According to HSE06@PBE, NaSnN [P63mc] (-3% uniaxial strain along [0001]) has a calculated bandgap energy of 1.8 eV.
At the DFT (LDA) level, NiAs-type MoN ([0001] axis strained uniaxially by +1.2%) shows a calculated bandgap energy of 0.0 eV. Experiment gives unstrained MoN (hexagonal, ordered, P63mc) a band gap of 0 eV (a metal, no gap).
According to PBEsol+U, CaO₄Ti₂ [No. 63] ([010] axis strained uniaxially by -0.8%) has a calculated bandgap energy of 0.0 eV.
According to DFT-PBE, MnN₂V [No. 166] ([112̄0] axis strained uniaxially by -2%) has a calculated bandgap energy of 0.0 eV.
At the DFT-HSE06 level, ordered Zr₀.₇₅Ti₀.₂₅S₂ [No. 38] (pressure: 4.5 GPa) shows a calculated bandgap energy of 1.3 eV.
At the DFT-PBEsol level, C3Si2 [R3m] (+1.5% biaxial strain in the (0001) plane, other dimensions held) shows a calculated bandgap energy of 0.4 eV.
According to RPBE, In4B2As3Sb3 [C2] (remark: doubtful: the gap is so narrow that the bands may be crossed or inverted) has a calculated bandgap energy of 0.0 eV.
At the DFT-r2SCAN level, HfGeO4 [P-4m2] shows a calculated bandgap energy of 1.8 eV.
According to GW (G₀W₀@PBE), BeS [No. 216] (in the BeSe lattice) has a calculated bandgap energy of 4.8 eV. In experiments on unstrained BeS (F-43m), the band gap is 5.5 eV.
At the DFT (LDA) level, Al₃As₂Sb [No. 156] shows a calculated bandgap energy of 0.5 eV.
At the GW (G₀W₀@PBE) level, Ag₂KPS₄ [No. 121] shows a calculated bandgap energy of 2.2 eV. In experiments on Ag2KPS4 (I-42m), the optical gap is 2.92 eV (at an unstated temperature, from a Tauc plot).
According to PBE+D2, Mo2Se3Te [P3m1] (+2.4% biaxial strain in the (0001) plane) has a calculated bandgap energy of 0.4 eV. In the lab, Mo2Se3Te (alloy, P63/mmc) shows an optical gap of 1.42 eV (1 layer, photoluminescence peak).